Simulation summary

1. orthorhombic NbSnS4 [Pmmn, #59]: r2SCAN meta-GGA electronic DOS in a window of about ±0.4 eV centered on the Fermi energy 0.361 states/eV per atom
2. rhombohedral Ba2CdB2O6 [R-3m, #166]: vdW-DF-cx lowest optical-branch frequency at the BZ center (negative for an imaginary mode) 55.08 1/cm
3. rhombohedral COTe [R3m, #160], +2% uniaxial strain along [11-20]: rVV10 mean atomic volume 26.5 Å³/atom
4. B2 PdAl, +1.6% biaxial strain in the (001) plane: EAM (force field) total energy per atom referenced to zero strain -6.524 meV per atom, direction-averaged in-plane stress σip (positive for tension) -3.564 GPa
5. tetragonal Ti3Mo4 [I4/mmm, #139], +1.6% biaxial strain in the (001) plane: HSE06 hybrid DFT electronic DOS in a window of about ±0.2 eV centered on the Fermi energy 0.741 states/eV per atom, total energy per atom referenced to zero strain 8.316 meV per atom, direction-averaged in-plane stress σip (positive for tension) 5.351 GPa
6. Fe4Ir2GaSi [P-4m2]: GGA-PBEsol (remark: without LO-TO splitting) maximum zone-center phonon frequency (no LO-TO splitting) 319 1/cm
7. rhombohedral NaScPb2O6 [R3, #146]: GGA-PBEsol (remark: doubtful) hole eff. mass (directional harmonic avg.) 3.248 m₀
8. rhombohedral Cd7STe6 [R3m, #160], +1% biaxial strain in the (0001) plane: r2SCAN meta-GGA total energy per atom referenced to zero strain 1.288 meV per atom, direction-averaged in-plane stress σip (positive for tension) 0.721 GPa
9. orthorhombic Hf4InBi [Cmmm, #65]: r2SCAN+rVV10 (remark: doubtful: it includes the strain energy of another functional's geometry) heat of formation -0.19 eV/atom
10. C10H24As2O4 [C2/m]: HLE16 (remark: doubtful) average electron effective mass 2.34 m₀
11. rhombohedral Si4CSn3 [R3m, #160]: SevenNet-0 (machine-learned potential) elastic stiffness c44 19.15 GPa, νH 0.411, calculated Vickers hardness (empirical relation) 1.575 GPa
12. wurtzite cadmium selenide: SCAN+rVV10 total energy with respect to the NiAs structure type -116.9 meV per atom
13. AgAuNiSn [P3m1], at 5 GPa: r2SCAN meta-GGA lattice parameter a 3.066 Å, cell parameter along the c axis 8.233 Å, mass density 11.94 g/cm³, mean NN distance 2.624 Å, distance from tin to the closest atom in its first coordination shell 2.509 Å, distance from Sn to its farthest first-shell neighbor 2.509 Å
14. trigonal ZrTi2Pt3Si3 [P3m1, #156], +1% biaxial strain in the (0001) plane: HLE16 calculated energy gap 0.68 eV
15. hexagonal copper aluminum disulfide [P6_3/mmc, #194]: HSE06 hybrid DFT calculated energy gap 2.50 eV [expt.: CuAlS2 (chalcopyrite, I-42d): band gap = 3.5 eV (298 K)]
16. orthorhombic Au3Sb2 [Ibam, #72]: r2SCAN meta-GGA mean atomic volume 22.5 Å³/atom
17. tetragonal Mn2IrCo2PdGa2 [P-4m2, #115], at 8 GPa: r2SCAN meta-GGA volumetric change -4.026 %
18. HfSHCl [R3m]: rev-vdW-DF2 lowest optical-branch frequency at the BZ center (negative for an imaginary mode) 178.7 1/cm
19. monoclinic C8H7NS2 [P2_1, #4]: rVV10 mean atomic volume 11.0 Å³/atom
20. PuAl3 [Pm-3m], +4.5% biaxial strain in the (001) plane: MACE-MPA-0 (machine-learned potential) total energy per atom referenced to zero strain 33.76 meV per atom, direction-averaged in-plane stress σip (positive for tension) 5.559 GPa
21. hexagonal Zr3PdNiCuAl3 [P-6, #174], +1.5% biaxial strain in the (11-20) plane: TM electronic DOS in a window of about ±0.2 eV centered on the Fermi energy 0.630 states/eV per atom
22. monoclinic CCl3F3Si [C2/m, #12]: r2SCAN+rVV10+SOC heat of formation -1.60 eV/atom
23. cubic neon [Fm-3m, #225]: HSE06+D3 calculated energy gap 14.71 eV [expt.: Ne (Fm-3m): band gap = 21.58 eV (at an unstated temperature, by optical transmission, on a film)]
24. orthorhombic Mg3TaO4 [Cmmm, #65], on the lattice of Mg3VO4: SevenNet-0 (machine-learned potential) bulk modulus B0 178 GPa
25. hcp tin: RPA@r2SCAN energy difference ΔE relative to the diamond-type (A4) structure 139.8 meV per atom
26. cubic Tl2WBr6 [Fm-3m, #225]: DFT-LDA (remark: doubtful: it includes the strain energy of another functional's geometry) heat of formation -0.82 eV/atom
27. cubic Sc3BiO [Pm-3m, #221]: vdW-DF2 (remark: without LO-TO splitting) maximum zone-center phonon frequency (no LO-TO splitting) 347 1/cm
28. rhombohedral CoAuSn6 [R-3, #148]: rSCAN electronic DOS in a window of about ±0.2 eV centered on the Fermi energy 0.506 states/eV per atom
29. TiNbMo2O6 [R3], at 2.5 GPa: GGA-PBEsol (remark: doubtful) mean atomic volume 10.5 Å³/atom
30. monoclinic ScGa3Al3N7 [Cm, #8], -4.5% uniaxial strain along [010]: r2SCAN meta-GGA distance from Sc to its farthest first-shell neighbor 2.100 Å, mean ε_trans 1.063 %
31. V2FeCo3 [C2]: PET-OMat-S (machine-learned potential) mean atomic volume 11.5 Å³/atom
32. Ti2SiGe [Pmmm], +4.5% shear strain between [001] and [100]: GGA-PBEsol calculated energy gap 0.00 eV